Calculated properties

Crystal	Symmetry	System	expt.	Method	Energy of formation [eV per atom]
Tm2GeTe4	P2/c	-	-	r2SCAN+rVV10	-1.1
AlNb3O6	P63/mcm	-	-	r²SCAN	-2.7
Ta2Mn3Ge	P63/mmc	-	-	r²SCAN	-0.2
Fr2BiH	I4mm	-	-	r2SCAN+rVV10	-0.3
Ca5VP4	P-1	-	-	r²SCAN	-1.2
GeSb2Se7	P-1	-	-	r2SCAN+rVV10	-0.1
ZnGeO2	P1	-	-	r²SCAN	-1.4
LaSb2	C2/m	nonmagnetic calculation	LaSb2 (Cmce): formation enthalpy = -0.954 eV/atom (300 K, direct-reaction isoperibol calorimetry)	r2SCAN+rVV10	-1.0
SrLaFe4Si4	P4/mmm	-	-	r²SCAN	-0.4
Rb2Ba5MgFe4W2O19	P63mc	-	-	r2SCANh	-2.5
CaMgO2	C2/c	-	-	r2SCAN+U	-3.1
Cu3MnRh4O9	P-6m2	-	-	r2SCAN+U	-1.0
AuGaSiF6	P-1	-	-	r²SCAN	-2.6
BaHfWO6	Cmmm	-	-	r²SCAN	-2.9
Ti2GeO2	Cmcm	-	-	r²SCAN	-2.1
Cu2TaAl	Fm-3m	-	-	r²SCAN	0.0
Ca3TiO5	R-3m	-	-	r²SCAN	-3.3
Mn2Ir3O8	P4332	-	-	r2SCAN+U	-1.2
Mn11W3N14	C2	-	-	r²SCAN	-0.6
AuGa3O6	P21/m	-	-	r²SCAN	-1.5
PtC	P-1	-	-	r2SCAN+rVV10	0.1
double perovskite Sr2CrOsO6	R-3	-	-	r2SCAN+U	-2.5
Ca2CoAlO5	P21/c	-	-	r2SCAN+U	-2.8
Cu5GaO4	P-3m1	-	-	HSE06	-0.8